Simulation summary

Task: estimate the DFT (r2SCAN) result for BaSrCdPBi (100) (Cmc2_1) (slab thickness = 6.9 Å).
Answer: surface energy per unit area 0.68 J/m^2

Q: What does hybrid DFT (HSE06) give for IrScO4 (P2_1/c)?
A: The density of states N(E) averaged over approximately E_F ± 0.4 eV is 0.302 states/eV per atom.

Task: estimate the r2SCAN+SOC result for Ga4Ti2Ca (I4/mmm).
Answer: density of states N(E) averaged over approximately E_F ± 0.4 eV 0.706 states/eV per atom

Task: estimate the hybrid DFT (HSE06) result for TlHClBr (010) (Cm) (slab thickness = 15.0 Å).
Answer: electron affinity 2.22 eV

Q: What does hybrid DFT (HSE06) give for a neutral tantalum monovacancy in GaCuTa4 (I422) (24-atom simulation cell, with respect to the elemental phases) (remark: doubtful: it includes the strain energy of another functional's geometry)?
A: The formation energy E_f is 3.93 eV.

Q: What does vdW-DF3-opt2 give for a neutral nitrogen interstitial in W2CaB6 (Immm) (27-atom simulation cell, with respect to the elemental phases) (remark: doubtful: it includes the strain energy of another functional's geometry)?
A: The formation energy E_f is 0.91 eV.

Task: estimate the DFT (PBEsol) result for a selenium-for-oxygen substitution in Li2CuO2 (lithium cuprate) (C2/m) (1 of 12 replaced).
Answer: substitution energy E_sub 3.38 eV

Q: What does hybrid DFT (HSE06) give for a manganese-for-indium substitution in wurtzite indium nitride (12.5% Mn doping) (remark: doubtful: the run may have ended in a false, metastable or unconverged electronic or spin state)?
A: The calculated energy separation between the highest filled and lowest empty states is 0.000 eV and the largest atomic spin magnetic moment is 3.776 μ_B.

Task: estimate the HISS result for Pd2Ta (010) (Immm) (slab thickness = 3.8 Å).
Answer: density of states N(E) averaged over approximately E_F ± 0.2 eV 0.575 states/eV per atom

Task: estimate the DFT (PBEsol) result for Ga4In4Mg (001) (I4/mmm) (slab thickness = 7.1 Å).
Answer: ⟨d_NN⟩ 2.907 angstrom, geometric slab thickness excluding atomic radii 4.993 angstrom and minimum atomic pair distance r_min 2.725 angstrom

Q: What does DFT (PBEsol) give for Hg2AlGa3Se4Te4 (C2)?
A: The hole effective mass (harmonic mean over directions) is 0.183 m_e and the mixing energy relative to HgGa2Se2Te2 and HgAl2Se2Te2 in the C2 structure is 1.110 meV atom⁻¹.

Q: What does rev-vdW-DF2 give for an oxygen-for-nitrogen substitution (site 2 of 7) in Ti3Zr2Hf2N7 (R3m) (4.76% O doping)?
A: The density of states N(E) averaged over approximately E_F ± 0.4 eV is 0.382 states/eV per atom.

Measurements on BiTeCl (P63mc) find a band gap of 0.77 eV (an absorption edge that doping may raise slightly, at 5 K, by infrared transmission, on thin flakes).
Q: What does rev-vdW-DF2 give for a 2D form of BiTeCl (bismuth tellurochloride) (P6_3mc) (3-layer slab)?
A: The calculated minimum vertical band gap is 0.262 eV.

Task: estimate the r2SCAN+rVV10 result for Sn6Ni4Ca (I-42m).
Answer: average volume per atom 19.2 Å3/atom

Q: What does hybrid DFT (HSE06) give for cubic calcium hexafluorozirconate (110) (slab thickness = 12.0 Å)?
A: The calculated bandgap energy is 7.97 eV.

Task: estimate the DFT (r2SCAN) result for RhIrSr2O8 (C2).
Answer: ΔE_f -1.51 eV per atom

Task: estimate the r2SCAN+rVV10 result for a neutral gold monovacancy in AuV (P4/nmm) (V-rich environment, 32 atoms per supercell).
Answer: formation energy E_f 1.51 eV

Task: estimate the DFT (r2SCAN) result for SrPF (Cmcm).
Answer: density of states N(E) averaged over approximately E_F ± 0.4 eV 0.142 states/eV per atom

Task: estimate the MACE-MPA-0 (machine-learned potential) result for ordered K2.5Li0.5Sb0.5As0.5 (R3m).
Answer: G_VRH 6.50 GPa, VRH Young's modulus 17.07 GPa, frequency of the highest optical mode at Γ in the computed cell 488.5 cm-1, mixing energy relative to K5LiSb2 and K5LiAs2 in the R-3m structure 1.939 meV atom⁻¹ and Poisson's ratio from the Hill-averaged bulk and shear moduli 0.314

Task: estimate the DFT (r2SCAN) result for In2Ti6N (10-10) (P-3m1) (slab thickness = 5.1 Å).
Answer: vacuum work function 4.15 eV

Task: estimate the DFT-LDA result for Ge3Si8C (Cm).
Answer: density of states N(E) averaged over approximately E_F ± 0.4 eV 0.084 states/eV per atom

Q: What does DFT (r2SCAN) give for a silicon-for-phosphorus substitution in SrBPO5 (strontium borophosphate) (P3_1) (1 of 9 replaced)?
A: The calculated width of the largest electronic gap close to E_F is 6.122 eV and the calculated energy separation between the highest filled and lowest empty states is 0.061 eV.

In experiments on NiTiO3 (R-3), the ordered moment is 2.25 μB (ilmenite, for Ni).
Q: What does hybrid DFT (HSE06) give for ilmenite NiTiO3 (R-3) (remark: not the ground state)?
A: The calculated width of the largest electronic gap close to E_F is 3.943 eV, the calculated energy separation between the highest filled and lowest empty states is 3.943 eV and the largest atomic spin magnetic moment is 1.713 μ_B.

Task: estimate the DFT-LDA result for ordered CdS0.4Se0.6 (100) (C2) (slab thickness = 18.9 Å).
Answer: calculated minimum vertical band gap 0.495 eV

Task: estimate the DFT-LDA result for a neutral O vacancy in K5PdO2I (P4/mmm) (36-atom cell).
Answer: calculated energy separation between the highest filled and lowest empty states 0.322 eV

Task: estimate the DFT (PBEsol) result for PtIrGe2 (010) (P2_1/m) (slab thickness = 7.4 Å).
Answer: density of states N(E) averaged over approximately E_F ± 0.2 eV 0.521 states/eV per atom

Q: What does r2SCAN+D3(BJ)-ATM+SOC give for a tantalum-for-hafnium substitution in Hf4SiP (P4/mcc) (1 of 16 replaced)?
A: The density of states N(E) averaged over approximately E_F ± 0.4 eV is 0.392 states/eV per atom.

Task: estimate the DFT-LDA result for Al6Co5Fe (010) (Cmmm) (slab thickness = 12.0 Å).
Answer: vacuum work function 5.06 eV

Q: What does DFT (r2SCAN) give for PbCo2Ir2GeO12 (P31m)?
A: The ΔE_f is -1.05 eV per atom.

As measured, Ni3Mn (phase not stated) has an ordered moment of 3.2 μB (for Mn, ordered alloy, approximate, neutron diffraction and magnetization).
Task: estimate the DFT (PBEsol) result for Ni3Mn (P6_3/mmc).
Answer: density of states N(E) averaged over approximately E_F ± 0.4 eV 1.296 states/eV per atom, spin polarisation of the electronic states near the Fermi level 15.44 % and largest atomic spin magnetic moment 2.907 μ_B

Q: What does DFT (PBEsol) give for ordered AmAs0.25P0.75 (Pm-3m)?
A: The net magnetic moment μ is 3.00 μ_B/atom.

Q: What does DFT (r2SCAN) give for Cu3PtNiSc3 (P-62c)?
A: The density is 7.321 g/cm³, the ⟨d_NN⟩ is 2.618 angstrom, the a-axis length is 6.552 angstrom, the c lattice constant is 7.069 angstrom, the avg. distance from Ni to its 9 NNs is 2.648 angstrom and the avg. distance from Pt to its 9 NNs is 2.676 angstrom.